formula & space group & system & functional & remark & highest phonon wavenumber at q = 0 (without LO–TO splitting) [1/cm] & measured \\
\hline
Sc2AgGa3 & Pmm2 & at 12 GPa & PET-OMat-S (machine-learned potential) & without LO-TO splitting & 287 & - \\
tetragonal Ni$_2$Si$_2$Zr & I4/mmm, tetragonal & - & PET-OMAD-S (machine-learned potential) & without LO-TO splitting & 492 & - \\
Ta2MoNi & P4/mmm & - & DFT-PBEsol & without LO-TO splitting & 245 & - \\
In2AlN2Sb & P3m1 & - & DFT-r2SCAN & without LO-TO splitting & 787 & - \\
hexagonal Pt$_5$W & P$\bar{6}$2m, hexagonal & - & DFT-HSE06 & without LO-TO splitting & 188 & - \\
LaTlO3 & P63/mmc & - & AM05 & without LO-TO splitting & 565 & - \\
tetragonal AlP (aluminum monophosphide) & P4$_2$/mnm, tetragonal & - & PET-OMat-S (machine-learned potential) & without LO-TO splitting & 454 & - \\
tetragonal Fe$_6$GaGe & P4/mmm, tetragonal & - & DFT-r2SCAN & without LO-TO splitting & 305 & - \\
rhombohedral LiH (lithium hydride) & R3m, rhombohedral & -1.5% isotropic strain within the (0001) plane & DFT-r2SCAN & without LO-TO splitting & 1183 & unstrained LiH (Fm-3m): highest zone-centre phonon 592.4 cm⁻¹ \\
rhombohedral Ga$_3$InP$_4$ & R3m, rhombohedral & - & DFT-PBEsol & without LO-TO splitting & 378 & - \\
cubic Ru$_2$Si & Fm$\bar{3}$m, cubic & - & MACE-MPA-0 (machine-learned potential) & without LO-TO splitting & 315 & - \\
orthorhombic GeHfMo & Pnma, orthorhombic & uniaxial [010] strain of +1% & DFT-PBEsol & without LO-TO splitting & 310 & - \\
cubic BaMoO$_6$SrZn & F$\bar{4}$3m, cubic & - & DFT-r2SCAN & without LO-TO splitting & 807 & - \\
rhombohedral BaPbO$_3$ (barium lead oxide) & R$\bar{3}$, rhombohedral & - & DFT-PBEsol & without LO-TO splitting & 520 & - \\
tetragonal CdKRbS$_2$ & I$\bar{4}$m2, tetragonal & - & PET-OMat-S (machine-learned potential) & without LO-TO splitting & 289 & - \\
monoclinic AlIn$_2$N$_4$Sc & C2/m, monoclinic & - & DFT-r2SCAN & without LO-TO splitting & 641 & - \\
cubic Cu$_4$MgSn & F$\bar{4}$3m, cubic & +1% isotropic strain within the (001) plane & PET-OMAD-S (machine-learned potential) & without LO-TO splitting & 301 & - \\
hexagonal Ag$_3$LaPt$_2$ & P6/mmm, hexagonal & - & DFT-PBEsol & without LO-TO splitting & 258 & - \\
tetragonal Au$_2$Nb$_3$ & I4/mmm, tetragonal & -2.4% isotropic strain within the (001) plane & DFT-PBEsol & without LO-TO splitting & 252 & - \\
rhombohedral BiBr$_6$Li$_2$Na & R$\bar{3}$, rhombohedral & +1.5% isotropic strain within the (0001) plane & DFT-PBEsol & without LO-TO splitting & 253 & - \\
trigonal I$_6$RhTlZn & P312, trigonal & - & revPBE0 & without LO-TO splitting & 204 & - \\
orthorhombic As$_2$Ge$_2$O & Cmc2$_1$, orthorhombic & - & DFT (LDA) & without LO-TO splitting & 626 & - \\
cubic Ru$_2$SnZr & Fm$\bar{3}$m, cubic & +0.5% isotropic strain within the (001) plane & HISS & without LO-TO splitting & 235 & - \\
orthorhombic CoSi (cobalt monosilicide) & Pnma, orthorhombic & -1.2% isotropic strain within the (001) plane & DFT-PBEsol & without LO-TO splitting & 484 & unstrained CoSi (P213): highest zone-centre phonon 420 cm⁻¹ (single crystal, infrared reflectivity) \\
tetragonal Ag$_2$BaSi$_2$ & I4/mmm, tetragonal & at the lattice parameters of BaAg$_2$Ge$_2$ & DFT-r2SCAN & without LO-TO splitting & 321 & - \\
tetragonal InNi$_2$Sn & P4/mmm, tetragonal & - & DFT-HSE06 & without LO-TO splitting & 193 & - \\
Pd3Ga2 & I4/mmm & - & DFT-HSE06 & without LO-TO splitting & 196 & - \\
orthorhombic AlAsGa$_2$Sb$_2$ & Imm2, orthorhombic & - & DFT-r2SCAN & without LO-TO splitting & 329 & - \\
RuPt2Au & P4/mmm & - & DFT-PBEsol & without LO-TO splitting & 228 & - \\
hexagonal CSbTi$_2$ & P6$_3$/mmc, hexagonal & - & DFT-r2SCAN & without LO-TO splitting & 586 & - \\
Rb2H2Te & C2/c & +0.8% biaxial strain in the (100) plane & DFT-r2SCAN & without LO-TO splitting & 4295 & - \\
tetragonal AgBO$_2$ (silver metaborate) & I$\bar{4}$2d, tetragonal & - & DFT-PBEsol & without LO-TO splitting & 948 & - \\